DFT results

Hg4ZnS5 (mercury zinc sulfide) (space group I-4m2), [100] axis strained uniaxially by +0.5%
functional: GGA-PBEsol
E_strained − E_unstrained: 0.095 meV/atom
uniaxial normal stress (compression negative): 0.253 GPa

GdRbS2 (space group R-3m)
functional: PET-OMat-S (machine-learned potential)
atomic volume: 28.4 A^3/atom
measured: volume 27.92 Å³/atom (293 K, diffraction)